Calculated properties

triclinic copper tungstate (#2) by SOGGA (remark: not the ground state) → maximum atom-resolved spin moment 0.000 μB [observed: ordered moment = 0.67 μB (for Cu)]
stishovite (silica) (#136), Re-for-Si substitution, substituted fraction x = 1/16 by DFT-r2SCAN (remark: doubtful) → maximum atom-resolved spin moment 0.533 μB
Be2Pr2GeO7 (P-421m) by DFT-r2SCAN (remark: not the ground state) → maximum atom-resolved spin moment 1.919 μB
KRhF6, (11-20) film, about 8 Å thick by DFT-r2SCAN → maximum atom-resolved spin moment 1.114 μB
VWO5 (P4/n) by DFT-PBEsol → maximum atom-resolved spin moment 0.863 μB
CoAu2In2 (P3m1) by DFT-HSE06 → maximum atom-resolved spin moment 2.015 μB
HfCr$_{2}$CaO$_{6}$ (#146) by DFT-r2SCAN → maximum atom-resolved spin moment 2.507 μB
MnZn2WO6 (R3) by MS1 (remark: not the ground state) → maximum atom-resolved spin moment 4.495 μB
CrMgRbBr$_{6}$ (11$\bar{2}$0) surface (#149), slab thickness = 13.3 Å by HISS → maximum atom-resolved spin moment 3.055 μB
praseodymium oxytelluride (#139) by DFT-PBEsol → maximum atom-resolved spin moment 1.883 μB
fergusonite gadolinium niobate (110) surface, slab thickness = 14.4 Å by DFT-r2SCAN → maximum atom-resolved spin moment 6.935 μB
CrLiBr$_{4}$ (#10) by r2SCAN+rVV10 → maximum atom-resolved spin moment 2.962 μB
ScSbNi$_{2}$O$_{6}$ (#146) by DFT-PBEsol → maximum atom-resolved spin moment 1.390 μB [observed: ordered moment = 1.87 μB (for Ni, in a helical model with equal moments, at 1.7 K, by neutron diffraction, on a powder)]
Sc2MnTiO6 (R3) by r2SCAN+rVV10 → maximum atom-resolved spin moment 4.202 μB
SrCuCo2F8 (Cmmm) by DFT-HSE06 → maximum atom-resolved spin moment 2.732 μB
Bi$_{2}$MgEu (#69) by DFT-HSE06 → maximum atom-resolved spin moment 7.011 μB